Simulation summary

When Al3GaSe3S2 (Cm) is calculated with DFT (PBEsol), the volume is 19.6 Å³/atom.
When Ca2CdN2 (I4/mmm) is calculated with PET-OMAD-S (machine-learned potential), the volume is 16.8 Å³/atom.
When Cs2SrZn2S4 (C2/m) is calculated with DFT (r2SCAN), the volume is 28.2 Å³/atom.
We ran DFT (r2SCAN) on CdHgTe2 (I-42d) and found that its volume is 35.4 Å³/atom.
When NaTaN2 (I-42d) is calculated with vdW-DF3-opt1, the volume is 15.4 Å³/atom.
When Cs2OsO4 (I-42m) is calculated with hybrid DFT (HSE06), the volume is 29.6 Å³/atom.
We ran EAM (force field) on Cu4Ni (I4/m) and found that its volume is 11.7 Å³/atom.
We ran DFT (r2SCAN) on CdSe (P42/mnm) and found that its volume is 30.3 Å³/atom. As measured, CdSe (P63mc) has a volume of 28.05 Å³/atom (diffraction).
When Zr2O2TeS (Imma) is calculated with rev-vdW-DF2, the volume is 18.4 Å³/atom.
We ran mBEEF on Nb2WSi6 (C222) and found that its volume is 13.8 Å³/atom.
We ran DFT (LDA) on NaAgInGaTe4 (I-4) and found that its volume is 32.7 Å³/atom.
When ordered Mg0.75Hg0.25Se (P-43m) is calculated with PBEsol+D3, the volume is 26.0 Å³/atom.
We ran DFT (PBEsol) on IrPd3 (I4/mmm) and found that its volume is 14.3 Å³/atom.
When CdSn3Se4 (R-3m) is calculated with PET-OMat-S (machine-learned potential), the volume is 26.8 Å³/atom.
We ran DFT (PBEsol) on Zr2Se3 (R-3) and found that its volume is 22.7 Å³/atom.
When NbV7B8 (C2) is calculated with hybrid DFT (HSE06), the volume is 9.1 Å³/atom.